When CuF (I41/amd) is calculated with HSE06, the theoretical least direct gap is 2.60 eV and the theoretical band gap with spin-orbit coupling is 2.58 eV.
When Na2Tl3I3Br2 (I4/mmm) is calculated with r²SCAN+rVV10, the theoretical least direct gap is 2.56 eV and the theoretical band gap with spin-orbit coupling is 2.20 eV.
When orthorhombic Sr3CeS7 (Imm2) is calculated with HSE06, the theoretical least direct gap is 2.04 eV, the theoretical band gap with spin-orbit coupling is 1.81 eV and the theoretical least direct gap with spin-orbit coupling is 1.90 eV.
We ran r²SCAN+rVV10 on monoclinic FeTiTe3 (P21/m) and found that its theoretical least direct gap is 0.17 eV and its theoretical band gap with spin-orbit coupling is 0.07 eV.
We ran GW (G₀W₀@r²SCAN) on Bi4As2Se3 (P-3m1) and found that its theoretical least direct gap is 0.60 eV, its quasiparticle weight at valence top is 0.75 and its quasiparticle weight at conduction bottom is 0.78.
We ran HSE06 on trigonal TlGaSiO4 (P31c) and found that its theoretical least direct gap is 5.37 eV, its theoretical band gap with spin-orbit coupling is 5.10 eV and its theoretical least direct gap with spin-orbit coupling is 5.17 eV.
We ran HSE06 on monoclinic K2NaBiF6 (P21/c) and found that its theoretical least direct gap is 6.48 eV, its theoretical band gap with spin-orbit coupling is 5.49 eV and its theoretical least direct gap with spin-orbit coupling is 5.54 eV.
We ran HSE06 on orthorhombic RbNH2SO3 (Pbca) and found that its theoretical least direct gap is 7.27 eV and its theoretical band gap with spin-orbit coupling is 7.19 eV.
We ran HSE06 on Ba2SrTe3 (Immm) and found that its theoretical least direct gap is 2.75 eV, its theoretical band gap with spin-orbit coupling is 2.03 eV and its theoretical least direct gap with spin-orbit coupling is 2.57 eV.
When triclinic C15H13BrO4 (P-1) is calculated with HSE06, the theoretical least direct gap is 4.95 eV and the theoretical band gap with spin-orbit coupling is 4.88 eV.
When monoclinic BaAlSbS4 (P21/m) is calculated with r²SCAN+rVV10, the theoretical least direct gap is 2.56 eV and the theoretical band gap with spin-orbit coupling is 2.50 eV.
We ran HSE06 on TlUOsO6 (Imma) and found that its theoretical least direct gap is 1.72 eV.
When orthorhombic C19H20O (Cmc21) is calculated with HSE06, the theoretical least direct gap is 4.38 eV and the theoretical band gap with spin-orbit coupling is 4.38 eV.
When orthorhombic rubidium iodate (RbIO3) (Pmn21) is calculated with HSE06, the theoretical least direct gap is 3.85 eV, the theoretical band gap with spin-orbit coupling is 3.76 eV and the theoretical least direct gap with spin-orbit coupling is 3.76 eV. In experiments on RbIO3 (R3m), the optical gap is 4.0 eV (at an unstated temperature) and the band gap is 4.0 eV (powder).
When orthorhombic MgFeAlO4 (Imma) is calculated with HSE06, the theoretical least direct gap is 4.24 eV.
When trigonal Cs2AgRuCl6 (P-3m1) is calculated with HSE06, the theoretical least direct gap is 2.08 eV.
When monoclinic Ag2P2O5F2 (C2/c) is calculated with HSE06, the theoretical least direct gap is 3.94 eV and the theoretical band gap with spin-orbit coupling is 3.90 eV.
When monoclinic Li4MnWO6 (C2) is calculated with HSE06, the theoretical least direct gap is 2.83 eV and the theoretical band gap with spin-orbit coupling is 2.56 eV.
We ran HSE06 on monoclinic Ba2(CN2)ICl (Cm) and found that its theoretical least direct gap is 5.27 eV, its theoretical band gap with spin-orbit coupling is 5.03 eV and its theoretical least direct gap with spin-orbit coupling is 5.20 eV.
We ran HSE06 on tetragonal Rb2NaTiOF5 (I4mm) and found that its theoretical least direct gap is 6.07 eV and its theoretical band gap with spin-orbit coupling is 6.06 eV.
When monoclinic C11H11FO2 (P21) is calculated with HSE06, the theoretical least direct gap is 4.70 eV and the theoretical band gap with spin-orbit coupling is 4.64 eV.
When monoclinic MnFe(PO4)2 (P21/m) is calculated with HSE06, the theoretical least direct gap is 2.71 eV.
We ran HSE06 on monoclinic Cs5InBr6 (C2/m) and found that its theoretical least direct gap is 4.53 eV and its theoretical band gap with spin-orbit coupling is 4.48 eV.
When AlS (Imm2) is calculated with HSE06, the theoretical least direct gap is 3.03 eV and the theoretical band gap with spin-orbit coupling is 2.22 eV.
When monoclinic NaRhF5 (C2/c) is calculated with HSE06, the theoretical least direct gap is 2.53 eV.
When monoclinic La2TiVS6 (P21/c) is calculated with HSE06, the theoretical least direct gap is 1.34 eV.
We ran HSE06 on orthorhombic LaMnN2 (Pmmn) and found that its theoretical least direct gap is 1.28 eV.
We ran HSE06 on rhombohedral zinc(II) selenide (ZnSe) (R3m) and found that its theoretical least direct gap is 2.44 eV, its theoretical band gap with spin-orbit coupling is 2.30 eV and its theoretical least direct gap with spin-orbit coupling is 2.30 eV. Measurements on ZnSe (F-43m) find a band gap of 2.82 eV. Measurements on ZnSe (phase not stated) find a band gap of 2.7 eV (300 K, direct; zincblende and wurtzite not distinguished).
When monoclinic Mg5PaN5 (C2/m) is calculated with r2SCAN, the theoretical least direct gap is 0.14 eV and the theoretical band gap with spin-orbit coupling is 0.00 eV.
We ran HSE06 on monoclinic K2CdNp3O12 (C2/m) and found that its theoretical least direct gap is 2.91 eV.
When monoclinic TlLa2ScO6 (P21/c) is calculated with HSE06, the theoretical least direct gap is 4.67 eV, the theoretical band gap with spin-orbit coupling is 4.20 eV and the theoretical least direct gap with spin-orbit coupling is 4.67 eV.
When Li12Mn2O9 (P1) is calculated with HSE06, the theoretical least direct gap is 2.61 eV.